First-principles data

GaPdNiBa in P2_1/m, 2:2 superlattice | SevenNet-0 (machine-learned potential) | bulk modulus: 53 GPa
MgZnO2 in P3m1, 2 + 2 superlattice | DFT (PBEsol) | bulk modulus: 131 GPa
InAlGa2O4 in R-3m, 1:1 superlattice | SevenNet-l3i5 (machine-learned potential) | bulk modulus: 54 GPa
Ti3SnN in Cmcm | DFT (PBEsol) | bulk modulus: 150 GPa
Ta2LuYN4 in P-3m1, 1:1 superlattice | MACE-MPA-0 (machine-learned potential) | bulk modulus: 292 GPa
1T-PdTe2 | optB88-vdW | bulk modulus: 51 GPa; vs experiment: bulk modulus 62.9 GPa (trigonal layered CdI2-type, powder, 300 K, high-pressure XRD)
TiCo2Rh in P4/mmm | DFT (r2SCAN) | bulk modulus: 241 GPa
AuAg in Pbcm, 2:2 superlattice | EAM (force field) | bulk modulus: 126 GPa